Computed values

TlF (thallium fluoride) (space group P2_13) | r2SCAN+rVV10 | formation enthalpy -1.86 eV atom⁻¹ [lab value: TlF (rhomb, Pbcm): formation enthalpy = -325.5 kJ/mol, or -1.687 eV/atom (298 K)]
GaRhRuGe2 (space group P-4c2) | r2SCAN | mass per unit volume 9.05 g/cm³ | E_compound − E_competing phases 13 meV per atom | E_coh 4.91 eV atom⁻¹
FeRb2Cl6 (space group Fm-3m) | r2SCAN+U+rVV10 | maximum local moment m_max 3.78 μ_B | μ_0M 0.20 T | magnitude of the spin polarization at the Fermi level 99 % | energetic preference for ferromagnetism over the lowest-lying alternative ordering 13 meV per magnetic atom
RhMnGe (space group P-62m) | r2SCAN | mass per unit volume 8.63 g/cm³ | E_compound − E_competing phases -78 meV per atom | E_coh 4.71 eV atom⁻¹ | total density of states (TDOS) at E_F 0.27 per eV per atom
Tl3OI (space group Pnma) | HSE06 | theoretical VBM–CBM gap 0.83 eV
NiMnS2 (space group R3m) | r2SCAN+rVV10 | average volume per atom 17.0 Å³ per atom
Ag3KSe2 (space group C2/m) | HSE06 | theoretical VBM–CBM gap 0.76 eV [lab value: optical gap = 1.0 eV (roughly, an indirect gap, at an unstated temperature, by UV–vis spectroscopy)]
Ti(TeO3)2 (space group P21) | r2SCAN+rVV10 | magnetic moment 0.00 Bohr magnetons per atom
LiNaTe (space group P6_3/mmc), NSP calculation | r2SCAN | formation enthalpy -1.13 eV atom⁻¹
CuCa2LiN2 (space group Pmmm) | r2SCAN | formation enthalpy -0.72 eV atom⁻¹
CsAuC2 (space group P42/mmc) | HSE06 | theoretical direct band gap 2.95 eV | mass per unit volume 4.76 g/cm³ | E_compound − E_competing phases 309 meV per atom
TcCl2F2 (space group I-42m) | r2SCAN | average volume per atom 19.4 Å³ per atom
ZnK4Te3O12 (space group R-3m) | r2SCAN | magnetic moment 0.00 Bohr magnetons per atom
AuBiS2 (space group P2_1/m) | r2SCAN+rVV10 | formation enthalpy -0.22 eV atom⁻¹
La2InSn2 (space group P4/mbm) | r2SCAN | E_compound − E_competing phases 25 meV per atom | total density of states (TDOS) at E_F 0.55 per eV per atom
NaLi2In3Sn3 (space group Imm2) | r2SCAN | mass per unit volume 5.16 g/cm³ | E_coh 2.63 eV atom⁻¹ | total density of states (TDOS) at E_F 0.026 per eV per atom
magnesite (MgCO3) (space group R-3c) | r2SCAN | mass per unit volume 3.02 g/cm³ | E_coh 5.78 eV atom⁻¹ [lab value: density = 3.04 g/cm³ (magnesite, synthetic), cohesive energy = 2707.7 kJ/mol, or 5.6127 eV per atom (298.15 K, atomisation enthalpy at 298 K)]
ReCsBr4 (space group P4/mmm) | r2SCAN | average volume per atom 45.1 Å³ per atom [lab value: ReCsBr4 (Pbca): volume = 34.55 Å³/atom (diffraction)]
Pd2MnO6 (space group Pm) | r2SCAN+U | formation enthalpy -0.94 eV atom⁻¹
GaTcSi (space group P4/nmm) | r2SCAN | theoretical direct band gap 0.98 eV
Mo4WB3 (space group I4/mcm) | PBE | compression modulus 300 GPa
ThNBr (thorium nitride bromide) (space group P4/nmm), NSP calculation | r2SCAN+rVV10 | formation enthalpy -2.27 eV atom⁻¹
PbTl2Cl6 (space group P2_1/c) | r2SCAN+rVV10 | mass per unit volume 5.51 g/cm³ | E_compound − E_competing phases 79 meV per atom | E_coh 2.85 eV atom⁻¹
TiUO4 (space group C2/c) | r2SCAN | maximum local moment m_max 1.63 μ_B | μ_0M 0.00 T | energetic preference for ferromagnetism over the lowest-lying alternative ordering -2 meV per magnetic atom
HgCs2As2 (space group Pbcn) | HSEsol | magnetic moment 0.00 Bohr magnetons per atom
AgK2F6 (space group C2/m) | r2SCANh | average volume per atom 14.8 Å³ per atom
WCrO4 (space group C2/m) | r2SCAN+rVV10 | magnetic moment 0.00 Bohr magnetons per atom
Fe2Sr3O5Br2 (space group I4/mmm) | r2SCAN+rVV10 | theoretical direct band gap 1.85 eV
CrB-type CoY (space group Cmcm) | r2SCAN | maximum local moment m_max 1.48 μ_B | μ_0M 0.00 T | magnitude of the spin polarization at the Fermi level 0.0 % | energetic preference for ferromagnetism over the lowest-lying alternative ordering -65 meV per magnetic atom [lab value: CoY (amorphous): saturation moment per atom = 0.3 μB (film, 4.2 K)]
Sr(OH)2 (strontium hydroxide) (space group Pnma) | PBE | magnetic moment 0.00 Bohr magnetons per atom
Lu2IrAl (space group Fm-3m) | PBE | mass per unit volume 11.64 g/cm³ | E_compound − E_competing phases 142 meV per atom | E_coh 5.40 eV atom⁻¹ | total density of states (TDOS) at E_F 0.46 per eV per atom
Fe3Rh5 (space group Im-3m) | r2SCAN | magnetic moment 1.90 Bohr magnetons per atom